First-principles data

* LaScO3 (P63/mmc): r2SCAN atomic volume 15.1 Å³ per atom [experiment: LaScO3 (Pnma): volume = 13.31 Å³/atom (diffraction)]
* Pb6S3SeTe2 (C2/m): PBEsol atomic volume 28.6 Å³ per atom
* Mo3Cu (Pm-3n): PBEsol polycrystalline Poisson's ratio ν (Hill average) 0.316, isotropic aggregate V_P 6.283 km/s, polycrystalline transverse sound velocity 3.261 km/s, θ_D from elastic constants 447.2 K
* Ga3Al2Bi3Sb2 (C2), +2.4% equibiaxial strain in (001), other strain components zero: SevenNet-l3i5 (machine-learned potential) lowest optical phonon frequency at Γ (imaginary shown as negative) 50.45 1/cm
* MgTe (Fm-3m): PBEsol atomic volume 25.8 Å³ per atom [experiment: MgTe (P63mc): volume = 33.00 Å³/atom (diffraction)]
* ordered GaAs0.2Sb0.8 (R3m): PBEsol N(E) within ~0.2 eV of E_F 0.035 states/eV per atom
* ordered Mg0.5Cd0.25Hg0.25Se (Pm), (100) biaxial strain, ε = +1%: r2SCAN unit-cell parameter a 7.284 Å, length of lattice vector b 4.480 Å, c 7.449 Å, density 4.818 g/cc, avg. NN distance r_NN 2.604 Å, minimum first-shell coordination distance d_min of Hg 2.646 Å
* BaZnSi (P63/mmc): HSE12s N(E) within ~0.2 eV of E_F 0.145 states/eV per atom
* Mg3Y3AgSi2 (P-62m): LDA N(E) within ~0.2 eV of E_F 0.350 states/eV per atom
* ZrSn2S6 (C2/m): r2SCAN+D3(BJ) compression modulus 35 GPa
* La2PtAg (P4/mmm): r2SCAN atomic volume 26.0 Å³ per atom
* TiV2Rh9 (P-3m1): GAM N(E) within ~0.4 eV of E_F 0.843 states/eV per atom
* LaY2NC2 (P-3m1), +1% biaxial strain in the (0001) plane: PET-OMAD-S (machine-learned potential) (remark: without LO-TO splitting) highest-frequency Γ mode without LO–TO splitting 562 1/cm
* SnPtO4 (P2/m): MACE-MPA-0 (machine-learned potential) (remark: doubtful) ΔH_f -1.19 eV per atom
* MnCu8 (I4/mmm): HSE06 (remark: not the ground state) magnetic moment 0.50 Bohr magnetons per atom
* CaCdCu4 (F-43m): WC ΔH_f -0.15 eV per atom
* Sr2AgMg (P4/mmm), keeping the Sr2AgZn lattice: PBEsol intrinsic resistivity at 300 K 18.1 micro-ohm cm
* A-La2O3, (10-10) biaxial strain, ε = +1.6%: HSE06 theoretical minimum direct band gap 5.374 eV [experiment: La2O3 (C-form, Ia-3): optical gap = 5.6 eV (film, onset of strong absorption, UV absorption edge)]
* Lu2GaAl2N5 (I-4m2): PET-OMAD-S+D3(BJ) (machine-learned potential) compression modulus 164 GPa
* LiSr2CuO4 (P4/mmm): r2SCAN+D4 theoretical minimum direct band gap 1.133 eV
* MgZn2Se2Te (P3m1): PBEsol atomic volume 25.6 Å³ per atom
* B4P2AsSb (Amm2), external pressure of 5 GPa: r2SCAN (remark: without LO-TO splitting) highest-frequency Γ mode without LO–TO splitting 785 1/cm
* SrInAlGe2 (P3m1): MS0 (remark: doubtful: it includes the strain energy of another functional's geometry) ΔH_f -0.35 eV per atom
* Na2HfF6 (P-62m): BLYP atomic volume 11.9 Å³ per atom